Calculated properties

| Crystal | Space group | Case | Theory | Remark | Result | expt. |
|---|---|---|---|---|---|---|
| matlockite-type SrFI | - | - | SCAN+rVV10 | - | mean atomic volume 26.5 Å³/atom | - |
| fcc Ir | Fm-3m | +1.6% biaxial strain in the (111) plane | PBEsol | - | mean atomic volume 14.4 Å³/atom | unstrained Ir (Fm-3m): volume 14.15 Å³/atom (diffraction) |
| BeCd₂O₃ | No. 44 | - | LDA | - | calculated E_gap 0.46 eV | - |
| Ag₂CdGeTe₄ | No. 121 | - | LDA | - | mean atomic volume 30.9 Å³/atom | - |
| wurtzite ZnTe | P63mc | +4.5% uniaxial strain along [0001], other dimensions held | r2SCAN+D3(BJ) | - | calculated E_gap 1.58 eV | ZnTe (P63mc): band gap 2.3 eV (nanostructure, micro-photoluminescence of single nanowires at room temperature) |
| In₄As₃Sb | No. 160 | -1% equibiaxial strain in (0001) | N12 | - | mean atomic volume 29.3 Å³/atom | - |
| Cd₃Hg₂Zn₃S₈ | No. 156 | -1% equibiaxial strain in (0001) | optB88-vdW | - | calculated minimum direct band gap 0.522 eV | - |
| Na₃SeO₄F | No. 215 | - | SevenNet-0 (machine-learned potential) | - | isotropic shear modulus μ (Hill approximation) 12.81 GPa; Hill Young's modulus E_H 34.61 GPa; elastic modulus C11 50.39 GPa; elastic modulus C12 32.85 GPa; elastic modulus C44 16.51 GPa; ν_H 0.351 | - |
| NiPtCuAl | No. 47 | - | HSE06 | - | B_0 192 GPa | - |
| Pd₂Cu₂InSn | No. 107 | +1.6% equibiaxial strain in (110) | r²SCAN | - | cell parameter a 3.801 angstrom; c-axis lattice parameter 14.05 angstrom; density 9.384 g/cm³; average nearest-neighbor distance 2.650 angstrom; min. Pd–1NN distance 2.617 angstrom; distance from palladium to the furthest atom in its first coordination sphere 2.889 angstrom | - |
| Ta₂Ni | No. 139 | - | r²SCAN | - | min. optical phonon freq. at Γ (imag. as negative) 102.3 cm^-1 | - |
| Sc₃GaAlN₅ | No. 160 | ε_[0001] = -1.5%, uniaxial | PBEsol | - | calculated minimum direct band gap 2.635 eV | - |
| ZrTi₅ | No. 65 | - | SevenNet-0 (machine-learned potential) | doubtful: it relaxed to a cell whose proportions differ from the given one's by over 8% | enthalpy of formation 0.01 eV atom⁻¹ | - |
| Mn₅Hg₃S₈ | No. 156 | - | PET-OMat-S (machine-learned potential) | not the ground state | isotropic shear modulus μ (Hill approximation) 16.48 GPa; Hill Young's modulus E_H 45.05 GPa; elastic modulus C11 78.18 GPa; elastic modulus C12 46.83 GPa; elastic modulus C13 42.07 GPa; elastic modulus C33 89.73 GPa | - |
| Tl₂SnPbSe₃ | No. 8 | lattice fixed to that of Tl₂SnPbS₃ | PBEsol | - | min. optical phonon freq. at Γ (imag. as negative) 38.08 cm^-1 | - |
| TaWMoRh | No. 99 | - | SCAN | - | mean atomic volume 15.5 Å³/atom | - |
| CaInSe₂ | No. 123 | - | LDA | - | calculated E_gap 0.00 eV | - |
| Ba2Au2Ag2Sn3Ge | C2 | - | PET-OMat-S (machine-learned potential) | - | isotropic shear modulus μ (Hill approximation) 19.29 GPa; Hill Young's modulus E_H 51.49 GPa; highest Gamma-point phonon wavenumber of the calculated cell 180.1 cm^-1; ν_H 0.335; longitudinal wave velocity of the polycrystalline aggregate 3.076 km/s; transverse wave speed c_T in a polycrystalline solid 1.533 km/s | - |
| Ir2PdZn3 | Cmmm | - | r²SCAN | - | density 13.97 g/cm³; average nearest-neighbor distance 2.597 angstrom; cell parameter a 4.230 angstrom; b-axis lattice constant 12.69 angstrom; c-axis lattice parameter 3.043 angstrom; avg. NN distance at the Pd site (14 neighbors) 2.779 angstrom | - |
| TaRu₂RhAl₂ | No. 99 | - | WC | - | enthalpy of formation -0.70 eV atom⁻¹ | - |
| tetradymite-type Sb2SeTe2 | R-3m | at 3 GPa | PBEsol+D3(BJ)-ATM | - | calculated E_gap 0.00 eV | Sb2SeTe2 (R-3m) at ambient pressure: band gap 0.34 eV (296 K, optical transmission) |
| SiC | No. 24 | - | PET-OMAD-S (machine-learned potential) | without LO-TO splitting | highest optical phonon frequency at Γ 943 cm^-1 | SiC (3-layer polytype, F-43m): highest zone-centre phonon 795 cm⁻¹ (Raman) |
| K₂Ca₂SbBi | No. 99 | - | HSE06 | - | B_0 19 GPa | - |
| Sc₂InN₃ | No. 164 | at 8 gigapascals | evGW0@PBEsol | - | calculated minimum direct band gap 3.470 eV | - |